crystal  symmetry  expt.  functional  result
rocksalt lanthanum monotelluride  -  density 6.68 g/cm³ (cubic, theoretical density), a = 6.435 Å  DFT (PBEsol)  density 6.783 g/cm³; mean distance to the nearest neighbour 3.195 Å; lattice constant a 6.390 Å; mean distance from the La site to its 6 nearest neighbours 3.195 Å
hexagonal Li2Pt  #194  -  DFT (PBEsol)  density 8.800 g/cm³; mean distance to the nearest neighbour 2.476 Å; lattice constant a 4.253 Å; lattice constant c 5.033 Å; mean distance from the Li site to its first shell of neighbours 2.677 Å
NaCoO2  R3m  -  DFT (PBEsol)  density 5.028 g/cm³; mean distance to the nearest neighbour 2.019 Å; lattice constant a 2.873 Å; lattice constant c 15.79 Å; shortest distance from Co to another atom 1.921 Å
hexagonal Ba2H3NO6  #189  a = 6.907, c = 3.803 Å (single crystal, single-crystal X-ray diffraction)  r2SCAN meta-GGA  density 4.053 g/cm³; mean distance to the nearest neighbour 1.365 Å; lattice constant a 6.940 Å; lattice constant c 3.809 Å; mean distance from the Ba site to its 15 nearest neighbours 2.938 Å
MnCuV2O7  C2  -  DFT (PBE)  density 3.914 g/cm³; mean distance to the nearest neighbour 1.764 Å; lattice constant a 7.297 Å; lattice constant b 8.180 Å; lattice constant c 5.023 Å; β of the conventional cell 109.9 °
cubic LuYOsZn  #216  -  DFT (PBEsol)  density 11.12 g/cm³; mean distance to the nearest neighbour 2.931 Å; lattice constant a 6.770 Å; mean distance from the Zn site to its 8 nearest neighbours 2.931 Å
tetragonal HfNbRu2Mo4  #123  -  r2SCAN meta-GGA  density 11.21 g/cm³; mean distance to the nearest neighbour 2.734 Å; lattice constant a 4.476 Å; lattice constant c 6.336 Å; mean distance from the Ru site to its 8 nearest neighbours 2.742 Å
tetragonal Ba2ScTaO6  #123  -  DFT (PBE)  density 6.916 g/cm³; mean distance to the nearest neighbour 2.185 Å; lattice constant a 4.131 Å; lattice constant c 8.394 Å; mean distance from the Sc site to its 6 nearest neighbours 2.122 Å